Computed values

[MACE-MPA-0+D3(BJ) (machine-learned potential)] MgCdCl4 (C2/m): modulus of rigidity (Hill average) = 14.46 GPa, Hill Young's modulus EH = 36.42 GPa
[DFT-PBEsol] ZnGeO3 ilmenite: mean atomic volume = 10 Å³ per atom
[DFT-PBE] CoNiAs2 (Pmma): calculated E_gap = 0.0 eV
[DFT-PBEsol] ZrWC2, (11-20) thin film, about 9 Å thick (on the ordered crystal's own axes): density of states within about 0.2 eV of the Fermi energy = 0.539 states/eV per atom
[rigid-ion Morse (force field)] GeZrO4 (Cmmm), (100) slab, 13.2 Å film: γ_surf = 2.3 J/m2
[SevenNet-l3i5 (machine-learned potential)] Cs2PbSnBr6 (P4/mmm): mean atomic volume = 42 Å³ per atom
[DFT-PBEsol] W (Pm-3n), (111) slab, 5.5 Å film: average distance from each atom to its closest neighbor = 2.592 angstrom, z_max − z_min of the slab's atomic positions = 3.845 angstrom, closest atom–atom distance = 2.582 angstrom
[PBE0@PBE] orthorhombic Sb2Se3 (Pnma), sheet, 2 layers: IP = 5.7 eV [experiment: Sb2Se3 (orthorhombic, Pbnm setting, Pnma): ionisation energy 5.13 eV ((100) face, XPS valence band edge and secondary electron cut-off)]
[DFT (r2SCAN)] InAlN2 (P3m1), neutral interstitial nitrogen, 36-atom cell: maximum host-atom displacement = 0.649 angstrom
[DFT-PBE] BaSeS (Cc), (010) slab, 7.4 Å film: E_vac − E_CBM = 2.7 eV
[DFT (LDA)] TiAg3 (Pm-3m): magnetization M = 0.5 μB per atom
[DFT-PBEsol] WMoSe4, 2D form: E_vac − E_CBM = 3.7 eV
[revPBE] B1 NaH, (110) slab, 5.1 Å film: IP = 3.8 eV
[DFT-PBE] TaSiC2 (P3m1) (remark: without LO-TO splitting): maximum zone-center phonon frequency (no LO-TO splitting) = 715 cm⁻¹
[PET-OMat-S+D3(BJ) (machine-learned potential)] Sc4AlN5 (C2/m), neutral vacant nitrogen site (next to 2 Al and 4 Sc), 30-atom cell, from the pure elements: formation enthalpy = 3.8 eV
[DFT-PBEsol] SiO2 (P1), Ag substituting for Si (site 2 of 4), 1 in 8: calculated largest energy gap near the Fermi level = 3.479 eV, calculated HOMO-LUMO energy gap ΔEHL = 0.112 eV [experiment: undoped SiO2 (phase not stated): band gap 9.0 eV (300 K)]